Calculated properties

1. Hf1 S2 in R-3m, #166, +0.5% uniaxial strain along [0001]: evGW0@PBEsol calculated smallest direct gap 3.296 eV
2. P4 Sr1 in P21/c, #14: GLLB-SC calculated smallest direct gap 1.452 eV
3. O7 Si2 Sr1 Zr1 in Cmcm, #63: r2SCAN+D3(BJ) calculated smallest direct gap 5.368 eV
4. Al1 In1 O3 in P63/mmc, #194, at 3 GPa: DFT (PBEsol) calculated smallest direct gap 2.727 eV
5. palmierite-type Ba3Nb2O8 in R-3m, -2.4% biaxial strain in the (0001) plane: GLLB-SC calculated smallest direct gap 7.918 eV
6. B20 RuGe in P213: HSE06 hybrid DFT calculated smallest direct gap 0.723 eV [experiment: band gap 0.15 eV (B20 cubic, ceramic, electrical resistivity)]
7. Mo1 N2 Zn1 in P63/mmc, #194, +1% biaxial strain in the (0001) plane: HSE06 hybrid DFT calculated smallest direct gap 2.357 eV
8. Al1 Ge1 In3 O8 in Cm, #8, on the lattice of AlGa3GeO8: HSE06 hybrid DFT calculated smallest direct gap 3.835 eV
9. Mg5 P4 Sr1 in P-3m1, #164: r2SCAN meta-GGA calculated smallest direct gap 2.389 eV
10. Ag1 Cu1 La2 P4 Zn2 in Cm, #8: HSE06 hybrid DFT calculated smallest direct gap 0.673 eV
11. vacancy-ordered double perovskite Cs2TeBr6 in Fm-3m, #225: HSE06@PBE calculated smallest direct gap 2.936 eV
12. KLiCdTe2 in P3m1: HSEsol calculated smallest direct gap 1.618 eV
13. Br6 K1 Pb1 Tl1 in P312, #149: DFT (PBEsol) calculated smallest direct gap 1.611 eV
14. Lu2 O4 Sr1 in Fd-3m, #227, on the lattice of CaLu2O4: AM05 calculated smallest direct gap 3.633 eV
15. Ag2 Cd1 Ge1 S4 in I-4, #82, +2.25% biaxial strain in the (001) plane, other dimensions held: HSE06 hybrid DFT calculated smallest direct gap 1.900 eV, energy relative to the unstrained cell 8.319 meV/atom, mean in-plane stress, positive in tension 2.400 GPa [experiment: unstrained Ag2 Cd1 Ge1 S4 (Pna21): band gap 2.32 eV (UV/vis/NIR diffuse reflectance)]
16. Pb1 Se2 Sr1 in P4/mmm, #123: HSE06 hybrid DFT calculated smallest direct gap 1.344 eV